Calculated properties

lanthanum aluminum silicide (La2AlSi2) (space group Immm), in the La2InSi2 lattice by PBEsol → mean density of states in a window of roughly ±0.2 eV centred on EF 0.790 states/eV per atom, free-carrier plasma energy averaged over all directions 3.286 eV, orientationally averaged ρλ figure of merit 18.01 10⁻¹⁶ Ω m²
strontium magnesium gold silicide (SrMgAu2Si2) (space group P-3m1) by HSEsol+SOC → mean density of states in a window of roughly ±0.2 eV centred on EF 0.273 states/eV per atom
NiAs-type AuSn, +1% strain applied along the [11-20] axis by LDA (VWN) → mean density of states in a window of roughly ±0.2 eV centred on EF 0.331 states/eV per atom, mean Fermi velocity ⟨vF⟩ 11.31 10⁵ m/s
PPt5Si (space group P4/mmm) by LDA → mean density of states in a window of roughly ±0.2 eV centred on EF 0.414 states/eV per atom
niobium vanadium carbide (NbV3C4) (space group Pm-3m) by LDA → mean density of states in a window of roughly ±0.2 eV centred on EF 0.528 states/eV per atom
TaN (space group P-62m), +0.8% biaxial strain in the (0001) plane by TM → mean density of states in a window of roughly ±0.2 eV centred on EF 0.094 states/eV per atom, E_strain 2.965 meV atom⁻¹, mean in-plane stress (negative in compression) 5.427 GPa
magnesium lutetium carbide (MgLu3C) (space group Pm-3m) by WC+SOC → mean density of states in a window of roughly ±0.2 eV centred on EF 1.208 states/eV per atom
TaAl2 intermetallic (space group Pmmn) by HISS → mean density of states in a window of roughly ±0.2 eV centred on EF 0.384 states/eV per atom
palladium phosphide (Pd2P) (space group Fm-3m), in the Cu2P lattice by r2SCAN → mean density of states in a window of roughly ±0.2 eV centred on EF 0.558 states/eV per atom, mean Fermi velocity ⟨vF⟩ 6.832 10⁵ m/s, free-carrier plasma energy averaged over all directions 7.574 eV, orientationally averaged ρλ figure of merit 6.533 10⁻¹⁶ Ω m²
CNVW (space group R-3m) by vdW-DF-cx → mean density of states in a window of roughly ±0.2 eV centred on EF 0.602 states/eV per atom
Ta2Ru2CN (space group Pm) by r2SCAN → mean density of states in a window of roughly ±0.2 eV centred on EF 0.493 states/eV per atom, free-carrier plasma energy averaged over all directions 3.130 eV, orientationally averaged ρλ figure of merit 16.35 10⁻¹⁶ Ω m²
LaPdNiZn intermetallic (space group R3m) by HSE06 → mean density of states in a window of roughly ±0.2 eV centred on EF 0.405 states/eV per atom, mean Fermi velocity ⟨vF⟩ 5.007 10⁵ m/s
TaPd2 intermetallic (space group Immm), -2.25% equibiaxial strain in (100), other strain components zero by PBEsol → mean density of states in a window of roughly ±0.2 eV centred on EF 0.553 states/eV per atom, mean Fermi velocity ⟨vF⟩ 5.348 10⁵ m/s, E_strain 28.16 meV atom⁻¹, mean in-plane stress (negative in compression) -13.94 GPa
CaIrCu (space group Imma), on the lattice of CaIrPd by PBEsol → mean density of states in a window of roughly ±0.2 eV centred on EF 0.750 states/eV per atom, free-carrier plasma energy averaged over all directions 4.016 eV, orientationally averaged ρλ figure of merit 13.35 10⁻¹⁶ Ω m²
HfFe5 intermetallic (space group Cmmm) by revTPSS → mean density of states in a window of roughly ±0.2 eV centred on EF 0.620 states/eV per atom, spin polarization P close to the Fermi level -34.36 %, maximum site-projected spin moment 2.385 μ_B
Ru3AgNi2 intermetallic (space group P3m1) by PBEsol+SOC → mean density of states in a window of roughly ±0.2 eV centred on EF 1.097 states/eV per atom, maximum site-projected spin moment 0.369 μ_B, largest absolute orbital contribution to an atom's magnetic moment 0.047 μ_B
Ta4WCr intermetallic (space group P4/mmm) by SCAN+rVV10 → mean density of states in a window of roughly ±0.2 eV centred on EF 1.060 states/eV per atom
MnAl (space group Pm-3m), +1% biaxial strain in the (111) plane by PBEsol → mean density of states in a window of roughly ±0.2 eV centred on EF 1.065 states/eV per atom, mean Fermi velocity ⟨vF⟩ 2.553 10⁵ m/s, spin polarization P close to the Fermi level -82.78 %, maximum site-projected spin moment 1.846 μ_B, E_strain 2.525 meV atom⁻¹, mean in-plane stress (negative in compression) 3.317 GPa [measured: unstrained MnAl (τ, P4/mmm): ordered moment = 1.94 μB (for Mn)]
Zr2AuZn intermetallic (space group Pmm2) by r2SCAN+rVV10 → mean density of states in a window of roughly ±0.2 eV centred on EF 0.915 states/eV per atom, mean Fermi velocity ⟨vF⟩ 2.889 10⁵ m/s
lanthanum copper silicide (LaCuSi) (space group P63/mmc) by HSE06 → mean density of states in a window of roughly ±0.2 eV centred on EF 0.164 states/eV per atom
Ti3Ir2NiAl3 intermetallic (space group P-62m) by BLYP → mean density of states in a window of roughly ±0.2 eV centred on EF 0.378 states/eV per atom
TiCu3 intermetallic (space group Pm-3m) by LDA → mean density of states in a window of roughly ±0.2 eV centred on EF 1.605 states/eV per atom, mean Fermi velocity ⟨vF⟩ 2.045 10⁵ m/s, maximum site-projected spin moment 0.038 μ_B
Fe2Na2OSe2 (space group I4/mmm) by PBEsol+SOC → mean density of states in a window of roughly ±0.2 eV centred on EF 0.555 states/eV per atom, maximum site-projected spin moment 3.393 μ_B, largest absolute orbital contribution to an atom's magnetic moment 0.065 μ_B [measured: ordered moment = 3 μB (powder, for Fe, 57Fe Mössbauer hyperfine field extrapolated to 0 K)]
NbPt2 (space group Fd-3m), on the lattice of NbCo2 by SCAN → mean density of states in a window of roughly ±0.2 eV centred on EF 0.663 states/eV per atom
Ga2GeTe4 (space group C2/m), on the lattice of Sc2GeTe4 by r2SCAN → mean density of states in a window of roughly ±0.2 eV centred on EF 0.338 states/eV per atom
Mg3Ca intermetallic (space group P63/mmc), in the Mg3Y lattice by rev-vdW-DF2 → mean density of states in a window of roughly ±0.2 eV centred on EF 0.544 states/eV per atom
ZrIrPtZn intermetallic (space group I-4m2) by vdW-DF-cx → mean density of states in a window of roughly ±0.2 eV centred on EF 0.311 states/eV per atom, mean Fermi velocity ⟨vF⟩ 7.280 10⁵ m/s
MoNiCu2 intermetallic (space group P4mm) by HISS → mean density of states in a window of roughly ±0.2 eV centred on EF 0.468 states/eV per atom, mean Fermi velocity ⟨vF⟩ 4.845 10⁵ m/s
Ti2MoGa2 intermetallic (space group C2/m) by AM05 → mean density of states in a window of roughly ±0.2 eV centred on EF 0.599 states/eV per atom
TaAuCuZn (space group F-43m), on the lattice of HfAuCuZn by WC → mean density of states in a window of roughly ±0.2 eV centred on EF 0.473 states/eV per atom, mean Fermi velocity ⟨vF⟩ 4.478 10⁵ m/s
LaYAgZn (space group P4mm) by HSE06 → mean density of states in a window of roughly ±0.2 eV centred on EF 0.717 states/eV per atom, mean Fermi velocity ⟨vF⟩ 3.671 10⁵ m/s
face-centered cubic Au, +1% strain applied along the [110] axis by PBEsol → mean density of states in a window of roughly ±0.2 eV centred on EF 0.285 states/eV per atom, mean Fermi velocity ⟨vF⟩ 13.34 10⁵ m/s, free-carrier plasma energy averaged over all directions 8.922 eV, orientationally averaged ρλ figure of merit 8.377 10⁻¹⁶ Ω m², E_strain 0.300 meV atom⁻¹, uniaxial stress σ (positive in tension) 0.653 GPa [measured: unstrained Au (Fm-3m): plasma energy = 8.89 eV (Drude fit to optical data)]